V6AlGe (Pm-3) / r²SCAN / volume 13 Å³ per atom
Mg6CdO7 (Immm) / PET-OMAD-S (machine-learned potential) / volume 10 Å³ per atom
ZrTaB$_4$ (Immm) / optB88-vdW / volume 10 Å³ per atom
TiO$_2$ (titanium dioxide) (C2/m) / OFR2 / volume 12 Å³ per atom [experiment: TiO2 (P42/mnm): volume = 10.39 Å³/atom (300 K, diffraction)]
Sn9Si (R3m), +3% biaxial strain in the (0001) plane / PET-MAD-S 1.6 (machine-learned potential) / volume 35 Å³ per atom
Cr3C (Immm) / MACE-MPA-0 (machine-learned potential) / volume 10 Å³ per atom
Cd$_2$Hg$_3$STe$_4$ (Cm), uniaxial [010] strain of -2.4% / N12 / volume 33 Å³ per atom
ordered Mg$_{0.75}$Zn$_{0.25}$S (Cmmm) / r²SCAN / volume 17 Å³ per atom